DFT results

Within HSE12, HfZr3Mo2Si4 (Amm2) (+1% biaxial strain in the (001) plane) is found to have an average DOS within approximately ±0.2 eV of the Fermi level of 0.248 states/eV per atom, a strain-induced change in total energy of 3.787 meV/atom and an avg. in-plane stress (+ = tension) of 3.493 GPa.
C18H12Br4 (P-1) was studied in rVV10, where its E_f equals -0.07 eV per atom.
Within DFT (r2SCAN), MnCuCo4Sn2 (P4/mmm) (+1.5% biaxial strain in the (001) plane) (remark: doubtful: it relaxed to a cell whose proportions differ from the given one's by over 8%) is found to have an average volume per atom of 13.4 Å^3/atom.
Within BLYP, Na2SiSe3 (Cmc2_1) (under biaxial strain of +1% in the (001) plane) is found to have an electron effective mass m* of 0.30 m0.
Within PET-OMat-S (machine-learned potential), PtCo6Ge4 (P3m1) (remark: without LO-TO splitting) is found to have a maximum zone-center phonon frequency (no LO-TO splitting) of 308 cm^-1.
GaMo4Te4Se4 (F-43m) (under biaxial strain of -1.5% in the (001) plane) was studied in TM (remark: doubtful: the smearing may have much effect on the result), where its magnetization M equals 0.07 μB/atom.
Within TM, rock-salt TiC (Fm-3m) (+1% uniaxial strain along [110], other dimensions held) is found to have an average DOS within approximately ±0.2 eV of the Fermi level of 0.145 states/eV per atom, a strain-induced change in total energy of 1.403 meV/atom and a uniaxial stress (tension positive) of 5.092 GPa.
Within hybrid DFT (HSE06), wolframite-type magnesium tungstate (remark: doubtful) is found to have a hole effective mass (harmonic mean over directions) of 2.349 m0.
Within PET-OMAD-S (machine-learned potential), SnPbSTe (P2_1/m) is found to have an average volume per atom of 28.3 Å^3/atom.
CsLaGe2O6 (P4/mmm) was studied in hybrid DFT (HSE06), where its calculated E_gap equals 1.02 eV.
Within DFT (PBEsol), BiInAgCo (Pmn2_1) (-2.25% uniaxial strain parallel to [100]) is found to have an average DOS within approximately ±0.2 eV of the Fermi level of 0.598 states/eV per atom, a strain-induced change in total energy of 1.976 meV/atom and a uniaxial stress (tension positive) of -1.288 GPa.
Within hybrid DFT (HSE06), zircon scandium vanadate (under biaxial strain of -1.5% in the (110) plane) is found to have an average volume per atom of 11.6 Å^3/atom. In experiments on unstrained ScVO4 (I41/amd), the volume is 11.72 Å³/atom (diffraction).
AlCo7 (Fm-3m) was studied in PBEsol+DMFT, where its maximum dynamically screened moment of a d shell in the paramagnetic state equals 0.717 μ_B, its largest instantaneous d-electron local moment equals 1.638 μ_B and its quasi-particle mass in units of the bare band mass equals 2.062.
PbSn3O8 (Pm) (under biaxial strain of -1% in the (001) plane) was studied in DFT (r2SCAN), where its longest Sn bond length in the first coordination shell equals 2.421 Å and its lattice strain perpendicular to the (001) planes equals 1.760 %.
Bi3PtNi (P2_1/m) (+1.5% [001] uniaxial strain, lateral dimensions fixed) was studied in HSE12s, where its calculated E_gap equals 0.00 eV.
Within DD-r2SCANH, LaH2Br (R-3m) is found to have a calculated E_gap of 3.88 eV.